Ti3MoSi4 (space group Pm), +3% uniaxial strain along [010], other dimensions held by PET-MAD-S 1.6 (machine-learned potential) => E(ε) − E(0) 9.210 meV/atom, uniaxial stress (tension positive) 6.543 GPa
rock-salt vanadium(II) oxide by RPBE => density of states at the Fermi level 1.299 states/eV per atom, average electron speed at the Fermi level 4.010 10⁵ m/s
In<sub>2</sub>Al<sub>3</sub>As<sub>5</sub> (space group #160) by PET-OMat-S+D3(BJ) (machine-learned potential) => atomic volume 24.9 Å3/atom
LiPb<sub>2</sub>ReO<sub>6</sub> (space group #225) by DFT (PBEsol) (remark: without LO-TO splitting) => highest optical phonon frequency at Γ 821 1/cm
TaRu<sub>3</sub> (space group #194) by DFT (PBE) => atomic volume 14.8 Å3/atom
InGaPAs (space group #160), ε<sub>biax</sub> = +0.75% in the (0001) plane by DFT-LDA => wavenumber of the lowest-lying optical phonon at the Brillouin zone centre (negative if imaginary) 55.00 1/cm
In<sub>3</sub>AlSb<sub>4</sub> (space group #160) by PET-OMat-S (machine-learned potential) => atomic volume 34.9 Å3/atom
TiVO<sub>4</sub> (space group #65), uniaxially strained by -3% along [010] by DFT (PBE) => N(E) within ~0.2 eV of E<sub>F</sub> 0.597 states/eV per atom, electron spin polarization in an energy window around E<sub>F</sub> 99.96 %, maximum local spin moment 0.957 μ_B, E(ε) − E(0) 12.45 meV/atom, uniaxial stress (tension positive) -11.70 GPa
monoclinic lanthanum orthotantalate, uniaxially strained by +1% along [010] by r2SCAN meta-GGA => atomic volume 13.7 Å3/atom [lab value: unstrained LaTaO4 (P21/c): volume 13.58 Å³/atom (diffraction)]
ruthenium tetraboride (space group #58), at 6 gigapascals by r2SCAN meta-GGA => N(E) within ~0.2 eV of E<sub>F</sub> 0.224 states/eV per atom
kieserite-type MgH<sub>2</sub>SeO<sub>5</sub>, uniaxially strained by +3% along [010] by HSE06@PBE => computed minimum vertical band gap 5.393 eV
Zn<sub>2</sub>GeSiN<sub>4</sub> (space group #7), ε<sub>biax</sub> = -3% in the (010) plane by r2SCAN meta-GGA => computed E<sub>g</sub> 3.42 eV